DFT results

Within r2SCAN+rVV10, HgCdTeSe [I2_12_12_1, orthorhombic] is found to have a volume per atom of 31.6 A^3/atom. Within DFT-r2SCAN, a (100)-oriented SrLa2Ga2O7 surface [Ama2, orthorhombic] is found to have a surface energy γ of 1.23 J/m². CaHg2O2 [R-3m, rhombohedral] was studied in DFT-r2SCAN, where its density equals 8.02 g/cm^3, its energy relative to competing phases equals 32 meV/atom and its atomisation energy per atom equals 3.24 eV atom⁻¹. a (1-12)-oriented K3Ba(CN2)(OCN)3 surface [P1, triclinic] was studied in DFT-r2SCAN, where its surface energy γ equals 0.29 J/m². The (110) surface of Sc7Ti22TaW3N33 [Cm] was studied in DFT-r2SCAN, where its surface energy γ equals 2.13 J/m². The (10-11) surface of InAlS3 [P61] was studied in DFT-r2SCAN, where its surface energy γ equals 0.49 J/m². Within DFT-HSE06, spinel Y2ZnSe4 is found to have a computed minimum vertical gap between the valence and conduction bands of 1.08 eV and a computed energy gap including spin-orbit interaction of 0.93 eV. When HfO2 (P21/c) is measured, the shear modulus is 109.2 GPa (powder, sonic resonance at room temperature). When HfO2 (monoclinic, P21/c) is measured, the Young's modulus is 240 GPa (298 K). polar orthorhombic HfO2 [Pca2_1, orthorhombic] was studied in DFT-r2SCAN, where its G-modulus equals 119 GPa and its elastic modulus equals 302 GPa. Within DFT-r2SCAN, Ca2MgN2 [Cmc2_1, orthorhombic] is found to have a G-modulus of 55 GPa and an elastic modulus of 136 GPa. Within r2SCAN+rVV10, a (20-21)-oriented ordered Ge0.5Si0.5 surface [P-6m2, hexagonal] (remark: may be polar) is found to have a surface energy γ of 1.39 J/m². Within r2SCAN+rVV10, Tc3GeAs6 [R-3m, rhombohedral] is found to have a magnetization M of 0.00 μB/atom. Within DFT-r2SCAN, a (10-1)-oriented Mg3FeGeO6 surface [C2, monoclinic] is found to have a surface energy γ of 1.08 J/m².